Computed values

formula; symmetry; case; functional; remark; result; experiment
CdSi5As2; P-4m2, #115; -; r2SCAN+rVV10; -; E_form 0.0 eV per atom; -
Ge3SiS8; P-4, #81; -; optB86b-vdW; -; "D_calc 3.01 g/cc; ΔE vs. competing phases 0 meV/atom"; -
Li6Mg3CrGe2O12; Pm, #6; -; r2SCAN+U; -; min. optical phonon freq. (Γ point) 103 cm-1; -
fluorite-type LaH2; Fm-3m; -; DFT-r2SCAN; -; "min. optical phonon freq. (Γ point) 809 cm-1; ω_max(Γ) without LO-TO splitting 963 cm-1"; -
CaNi2F6; P-31m, #162; -; r2SCAN+U; the magnetic order is undecided; magnetic moment per atom 0.4 μB per atom; -
PaB12 (331) surface; Fm-3m, #225; -; DFT-r2SCAN; -; specific surface energy 3.3 J m⁻²; -
Mg4CdS5; I-4m2, #119; -; DD-r2SCANH with spin-orbit coupling; -; calculated electronic band gap 4.7 eV; -
InSbSeS2; R3m, #160; -; r2SCAN+rVV10; -; magnetic moment per atom 0.0 μB per atom; -
ruthenium monosilicide; F-43m, #216; -; HSEsol; -; "calculated E_g (direct) 0.59 eV; calculated E_g (with SOC) 0.46 eV; D_calc 6.06 g/cc; ΔE vs. competing phases 1167 meV/atom"; "RuSi (P213): band gap = 0.26 eV (electrical transport); RuSi (cubic, T^4, P213): density = 8.3 g/cm³"
SrHg3Ti4O12; R-3, #148; -; DFT-r2SCAN; -; "shear modulus 75 GPa; elastic modulus (E) 195 GPa"; -
HfBi; P4/nmm; -; DFT-r2SCAN; -; r2SCAN resistivity of a square wire of width 8 nm at 300 K 40.0 micro-ohm cm; -
CdMnS2; P3m1, #156; -; DFT-r2SCAN; -; average volume per atom 23 Å³ per atom; -
K4Dy3BiSe8; R-3m, #166; -; r2SCAN with the gap of HSE06, with independent particles; -; "imaginary part of the film's refractive index at 193 nm 1.38; optical constant n of the film at a wavelength of 193 nm 2.18"; -
Sr8Sb4SeS (100) surface; I-4, #82; -; r2SCAN+rVV10; -; specific surface energy 0.6 J m⁻²; -
cubic boron antimonide; -; carriers: both; PBEsol, with the gap widened to HSE06's; -; "optical dielectric constant ε_∞ with the gap opened to match HSE06 10.2; ε_static (E_g widened to the HSE06 value) 10.8"; -
Cs3KHf2O6; P-1, #2; -; DFT-HSE06; -; κ_ph at 300 K along the most thermally conductive direction, from the BTE at the HSE06 level 1.49 W/(m·K); -